Simulation summary

In the lab, Re (P63/mmc) shows a volume of 14.71 Å³/atom (diffraction). vdW-DF2 predicts that hcp Re (P63/mmc) has a V/N of 15.9 Å³ per atom.

In the lab, Bi2O2(SeO3) (Aem2) shows a volume of 15.91 Å³/atom (293 K, diffraction). HSEsol predicts that α-Bi2O2(SeO3) has a V/N of 15.7 Å³ per atom.

Measurements on ZnAs2 (P21/c) find a volume of 23.29 Å³/atom (diffraction). rVV10 gives ZnAs2 (P21/c) a V/N of 24.6 Å³ per atom.

Measurements on Ba2InSbSe5 (Cmc21) find a volume of 29.56 Å³/atom (153 K, diffraction). r²SCAN0 gives orthorhombic Ba2InSbSe5 (Cmc21) a V/N of 30.3 Å³ per atom.